Simulation summary

| Compound | Symmetry | System | Method | Volume [Å³ per atom] | experimental value |
|---|---|---|---|---|---|
| La3CuTiS7 (lanthanum copper titanium sulfide) | P6_3 | - | SevenNet-0 (machine-learned potential) | 23.1 | - |
| C2H5F6N2Bi | P2_1/c | - | r2SCAN+D4 | 11.2 | - |
| wolframite-type manganese molybdate | - | -0.75% biaxial strain in the (001) plane | r2SCAN meta-GGA | 11.2 | unstrained MnMoO4 (C2/m): volume = 14.23 Å³/atom (diffraction) |
| ordered Sn3.5Ge2.5C | Cm | - | DFT (PBEsol) | 24.3 | - |
| intermetallic Ir8Ga | I4/mmm | - | r2SCAN meta-GGA | 14.3 | - |
| NbSn4S6Se4 | P3m1 | - | HSE06+D3(BJ) | 22.0 | - |
| PbSnCdSe3 (lead tin cadmium selenide) | Imm2 | - | r2SCAN meta-GGA | 26.7 | - |
| intermetallic ScAgZn2 | Fm-3m | - | DFT (PBEsol) | 16.0 | - |
| TaNbI6Br2 | C2 | +0.75% uniaxial strain along [010] | HSE06+D3 | 36.3 | - |
| Hf3Sc3Ru4Ir2 | P4/mmm | - | SevenNet-l3i5 (machine-learned potential) | 16.9 | - |
| Pt3NiS8 (platinum nickel sulfide) | R-3m | +1.6% biaxial strain in the (10-10) plane | HSE06+D3 | 19.7 | - |
| Y2Ag2MgGa2 | P-1 | P-1 order | DFT (PBEsol) | 20.4 | - |
| intermetallic Au4CuBi4 | I-42m | at 4 GPa | r2SCAN+D3(BJ)+SOC | 22.7 | - |
| CaAu2Se2 (calcium gold selenide) | P-3m1 | - | r2SCAN meta-GGA | 24.5 | - |
| InMgSb (indium magnesium antimonide) | R3m | -1.2% biaxial strain in the (0001) plane | PET-OMat-S (machine-learned potential) | 28.3 | - |
| intermetallic Pd7Pb | Fm-3m | - | HSE06 hybrid DFT | 15.8 | - |
| LaAg2O4 (lanthanum silver oxide) | I4_1/a | +0.75% biaxial strain in the (001) plane | PET-MAD-S 1.6+D3(BJ) (machine-learned potential) | 13.7 | - |
| gamma-CsPbI3 | Pnma | +1.5% biaxial strain in the (001) plane | r2SCAN meta-GGA | 47.5 | unstrained CsPbI3 (Pnma): volume = 47.46 Å³/atom (295 K, diffraction) |
| Ca2Al2Te5 (calcium aluminum telluride) | P-3m1 | - | r2SCAN+D3(BJ) | 32.7 | - |
| Rb2PuO2Cl4 | C2/m | +1.6% biaxial strain in the (001) plane | r2SCAN meta-GGA | 27.6 | unstrained Rb2PuO2Cl4 (C2/m): volume = 26.12 Å³/atom (100 K, diffraction) |
| Cs2InBr4Cl | I4mm | - | DFT (PBEsol) | 38.8 | - |
| In5BAs6 | Pm | +2% biaxial strain in the (001) plane | PET-OMAD-S (machine-learned potential) | 26.1 | - |
| ordered Mg3Ga0.5Al0.5 | P4/mmm | - | SevenNet-l3i5 (machine-learned potential) | 20.8 | - |
| Cu3GeTe2 | P6_3/mmc | - | rev-vdW-DF2 | 20.0 | - |
| RbAsF4 | C2 | - | SevenNet-l3i5 (machine-learned potential) | 20.3 | - |
| Y6NiGe2 (yttrium nickel germanide) | P-62m | -2% biaxial strain in the (10-10) plane | r2SCAN meta-GGA | 24.7 | - |
| Zn3CuO | Pm-3m | - | DFT-LDA | 12.8 | - |
| intermetallic VNi | P4/mmm | +1% uniaxial strain along [001] | MACE-MPA-0 (machine-learned potential) | 12.1 | - |
| intermetallic W5Co | Cmmm | - | DFT (PBEsol) | 14.9 | - |
| TiNi3Si2 | C2/m | - | HSE06 hybrid DFT | 12.2 | - |
| Ba2Cu2STeF2 | P4mm | - | DFT (PBEsol) | 20.4 | - |
| Ga5Sb3Se3 | Pmm2 | - | r2SCAN meta-GGA | 28.2 | - |